crystal  space group  system  functional  remark  result  experiment
ordered In₁.₅Ga₀.₅O₃  Ia-3  -  the study of doping limits (r²SCAN, against HSE06's band edges)  -  p-type doping limit above the valence-band top 1.01 eV; n-type doping limit below the conduction-band bottom -1.63 eV  -
Hf₆C(10-10)  P-31m  -  LDA  -  surface energy 1.91 J/m²  -
Sr₄ZrO₆  R-3c  -  HSE06  -  calculated least direct gap 5.22 eV  -
Tl₂(SeO₃)₃  P2₁/c  -  r²SCAN  -  shear modulus 13 GPa; Young's modulus 31 GPa  -
rhombohedral C60 polymer (carbon)  R-3m  -  HSE06  -  calculated band gap 1.32 eV  C (diamond, Fd-3m): band gap = 5.47 eV
Mg2AuGa  Fm-3m  -  r²SCAN  -  energy of formation -0.36 eV per atom  -
ScB₄  P4/mbm  -  r²SCAN  -  volume 9.4 Å³ per atom  -
potassium trimolybdate  C2/c  -  HSE06  -  net moment 0.00 μB per atom  -
NiZn3  I4/mmm  (112) surface  r²SCAN  -  adsorption energy of whole H2O in r2SCAN -0.25 eV  -
Mg₂Ge₂As₃P  C2  -  r²SCAN  -  volume 23.9 Å³ per atom  -
strontium zirconium selenide(101)  Pnma  -  r²SCAN  -  surface energy 0.30 J/m²  -
InSeS(100)  P2₁/c  -  r²SCAN+rVV10  -  semilocal ionisation energy 5.70 eV; semilocal electron affinity 4.75 eV  -
ordered Mg₀.₈Cd₀.₂Se  R3m  -  r²SCAN+rVV10  -  binding energy of a hydrogen-like donor 59.5 meV; orbital radius of a hydrogen-like donor 17.0 Å; static permittivity that screens a point charge 7.1  -
ordered AlSb₀.₂₅As₀.₇₅  P-43m  Mn-on-Al substitution  the study of a defect in HSE06 (in r²SCAN+rVV10's lattice)  -  defect's acceptor level by HSE06, above the valence-band top 0.47 eV; defect's deepest level by HSE06, from the nearer band edge 0.47 eV  -
ordered Ta₁.₅Nb₀.₅Se  P4mm  -  r²SCAN+D4  -  volume 19.1 Å³ per atom  -
TlTi₄S₈  R-3m  -  r²SCAN  -  net moment 0.00 μB per atom  -
GdMn₂O₅  Pbam  -  r²SCAN+U  -  largest atomic moment 6.88 μB; magnetisation 0.00 T; lead of parallel spins over the best other order -5 meV per magnetic atom  -
ZrIr₇N₁₆  P1  -  r²SCAN  -  bulk modulus 329 GPa  -
Pt2Sn  Pnma  -  r²SCAN  -  density 16.14 g/cm³; energy above competing phases 73 meV/atom; cohesive energy 5.26 eV/atom; states at Fermi level 0.27 per eV per atom  -
Y3Ge5  Fdd2  (031) surface  RPBE  on the first side of (031), next to Ge and Y  barrier to splitting gaseous H2 in RPBE 0.356 eV; barrier to splitting adsorbed H2 in RPBE 0.44 eV; transition-state energy for splitting H2 in RPBE 0.36 eV; energy of H2's fragments side by side in RPBE 0.14 eV  -
Li₄Ba₃As₄  Immm  -  r²SCAN+rVV10  -  volume 24.0 Å³ per atom  -
Ag₂HgGeTe₄  I-4  -  the study of doping limits (r²SCAN, against HSE06's band edges)  -  n-type doping limit below the conduction-band bottom -0.02 eV; p-type doping limit above the valence-band top -0.01 eV  -
GaTi₆N₃(20-1)  P2₁/m  -  r²SCAN  -  surface energy 1.66 J/m²  -
PtTiO₄  I4₁md  -  HSE06  -  calculated band gap 2.33 eV  -